Computed values

r2SCAN + SOC gives Li5VO(PO4)2 (Ibam) an orbital moments (spins along c, V) of -0.034 μB and an orbital moments (spins along b, V) of -0.025 μB. HSE gives Sr2Pb2EuCu3O8 (P4/mmm) a computed least direct gap of 1.96 eV. r²SCAN gives Ca2AlGe2 (C2/m) a plasma frequency of 1.30 eV, a rms Fermi velocity of 3.20 ×10⁵ m/s, a resistivity times mean free path of 102 ×10⁻¹⁶ Ω m², a lowest plasma frequency of 0.89 eV, a highest plasma frequency of 1.75 eV and a resistivity times mean free path along best axis of 60.3 ×10⁻¹⁶ Ω m². HSE predicts that monoclinic Li2MnO3 has a computed band gap of 4.20 eV. Experimentally, Li2MnO3 (C2/m) has an optical gap of 2.03 eV (roughly, at an unstated temperature, from the optical absorption edge). r2SCAN + SOC gives Sn2Se3 (Cc) a r2SCAN gap with the coupling of 0.90 eV. r2SCAN+U predicts that RbIn2CrF6 (Pnnm) has an effective density of valence states at 300 K of 1.9e+20 per cm³, a distance to the next valence band of its spin of 0.00 eV and a distance to the valence top of the other spin of 0.15 eV. r²SCAN predicts that K2VTe3O12 (R-3m) has a net magnetic moment of 0.00 μB per atom. r2SCAN+rVV10 gives TlBaPaS4 (I4mm) an energy above hull of 47 meV/atom, a cohesive energy of 5.08 eV/atom, a density of 5.44 g/cm³ and a formation energy with spin-orbit coupling of -1.675 eV/atom. HSE gives Na2BiPaO6 (R3) a computed band gap of 3.15 eV. r²SCAN gives Hf2Cr2Si2C (C2/m) an electrons per atom (filled shells, C 2p) of 3.3 and a band centre from the Fermi level (filled shells, C 2p) of -4.27 eV. r2SCAN+U shifted to the HSE06 gap predicts that ZnNi2TeO6 (Pnnm) has a refractive index at 589 nm (along a) of 2.04, a refractive index at 589 nm (along b) of 2.08 and a refractive index at 589 nm (along c) of 2.03. r²SCAN gives HfZr2InN (P4/mmm) an interband ε2 (0.5 eV) of 69, an interband ε2 (0.75 eV) of 38, an interband ε2 (1 eV) of 27, an interband ε2 (1.25 eV) of 21, an interband ε2 (1.5 eV) of 18 and an interband ε2 (2 eV) of 17. r²SCAN gives RhPd7Pt4 (P-3m1) a formation energy of -0.01 eV per atom. r²SCAN predicts that Ti2Ga2Al (Cmc21) has a field gradient Vzz (Al) of -1.58 ×10²¹ V/m², a field gradient's asymmetry (Al) of 0.93, a quadrupole coupling size (Al) of 5.59 MHz and a highest NQR line (Al) of 1.50 MHz. r²SCAN gives Sr2Cu4SbAs3 (P-4m2) a permittivity at 633 nm (ε1) of 5.9 and a permittivity at 633 nm (ε2) of 4.1. r2SCAN+rVV10 gives CsErS2 (R-3m) (remark: 4f levels left out) a gap slope with pressure of -42.9 meV/GPa, a computed gap slope with log volume of 2.12 eV, a computed least direct gap slope with log volume of 1.55 eV and a hydrostatic bulk modulus of 49.5 GPa.